Computed values

| crystal | space group | system | expt. | functional | remark | result |
|---|---|---|---|---|---|---|
| HfO2 | Pca21 | Sn migration by the interstitial mechanism, polar orthorhombic, charge +4 | - | hybrid DFT (HSE06) | r2SCAN's barrier changed by +0.41 eV from the smaller supercell to the larger, so it may not be converged in the cell's size | migration barrier height along [0 0 1] 2.61 eV |
| Mg4Nb2O9 | P-3c1 | Ti on Nb's site | - | r²SCAN with HSE06 band edges | further charges may be stable | emission FWHM at 300 K for electron capture in charge state 0 0.67 eV |
| Sb3AsSe6 | #11 | selenium vacancy, Wyckoff 2e, fractional coordinates (0.03, 0.25, 0.88), defect formation energy minimized over allowed chemical potentials | - | r²SCAN+rVV10 with HSE06 band edges | further charges may be stable | midgap formation energy 0.83 eV |
| La3FeAlS7(11-20) slab | #173 | terminated by La over La | - | DFT (r2SCAN) | - | surface energy 0.76 J/m2 |
| LaY3S6 | #11 | neutral sulfur vacancy, in the sulfur-rich limit, 2e position at fractional coordinates 0.8, 0.25, 0.25 | - | DFT (r2SCAN) | - | defect formation enthalpy ΔHf 3.27 eV |
| beta-stannous selenide(111) slab | - | terminated by SnSe over SnSe, from the bulk band edges | SnSe (orthorhombic (GeS-type, Pnma)): electron affinity = 4.03 eV ((100) face, photoemission plus optical absorption) | r²SCAN+rVV10 | - | CBM depth below vacuum 4.29 eV |
| Li8Nb2O9 | P-1 | interstitial Li | - | r²SCAN with HSE06 band edges | further charges may be stable | FWHM at 300 K of the luminescence from hole capture by a centre of charge 0 0.69 eV |
| Ba2AgTeO6(101) slab | #87 | terminated by O over Ba, O and O and, on the other side, terminated by Ag over O | - | DFT (r2SCAN) | - | average surface formation energy 0.88 J/m2; height of occupied surface states above the valence-band maximum (VBM) 0.13 eV; azimuthally averaged mean surface stress (tensile > 0) 0.2 N/m |
| Th2Se5 | #60 | phosphorus atom occupying a selenium lattice site, 8d site (0.13, 0.39, 0.12) | - | hybrid DFT (HSE06) | - | (0/-) thermodynamic transition level above the valence band edge 0.00 eV; (0/-) thermodynamic transition level below the conduction band edge 1.36 eV |
| quartz-type boron arsenate | - | silicon atom occupying an arsenic lattice site | - | hybrid DFT (HSE06) | further charges may be stable | (0/-) thermodynamic transition level above the valence band edge 1.34 eV; (0/-) thermodynamic transition level below the conduction band edge 5.22 eV |
| Bi4Ti3O12 | Pc | O vacancy, site 2a at 0.57 0.46 0.67 | - | DD-RSH-CAM | further charges may be stable | (2+/0) thermodynamic transition level above the valence band edge 3.38 eV; (2+/0) thermodynamic transition level below the conduction band edge 1.02 eV |
| C26H28CdN4O8(-111) slab | #2 | terminated by H over H (out of C3H), C, HO (out of H2O2N), H (out of CH3), CH2 (out of CH3), H, HO, HON (out of H2O2N), CH, H, CH2, 3 C (out of C3H), N, C3H and 3 C, from the bulk band edges | - | r²SCAN+rVV10 | - | CBM depth below vacuum 2.42 eV |
| PbIn2F4 | I4/mmm | - | - | r²SCAN+rVV10 | - | minimum In–F interatomic distance 2.45 Å; minimum Pb–F interatomic distance 2.53 Å |
| InSiTe3(10-13) slab | #162 | terminated by Te over Te, SiTe, In, Te and Te, from the bulk band edges | - | r²SCAN+rVV10 | - | ionisation energy 5.37 eV |
| kyanite (Al2SiO5) | - | aluminum vacancy, 2i Wyckoff site with reduced coordinates (0.04, 0.32, 0.3) | - | r²SCAN with HSE06 band edges | further charges may be stable | E_ZPL (electron capture, initial charge -2) 3.95 eV; Franck–Condon shift for electron capture at charge -2 1.47 eV; average phonon energy for electron capture in charge state -2 78 meV; lower-bound estimate of the Huang–Rhys parameter S for electron trapping in charge state -2 18.8; classical electron capture barrier for charge state -2 1.04 eV; photoluminescence peak energy for radiative recombination of a conduction-band electron with the defect in charge state -2 2.48 eV |
| 2H-tungsten(IV) telluride | - | fluorine atom occupying a tellurium lattice site | - | r²SCAN+rVV10 with HSE06 band edges | - | E_ZPL (hole capture, initial charge 0) 0.71 eV; reorganisation energy λ for hole capture by a centre of charge 0 0.35 eV; mean phonon energy of the q → q + 1 hole-capture transition with q = 0 14 meV; lower-bound estimate of the Huang–Rhys parameter S for hole trapping in charge state 0 25.6; classical barrier for nonradiative hole capture in charge state 0 0.09 eV; Eem (radiative h⁺ capture, initial charge 0) 0.35 eV |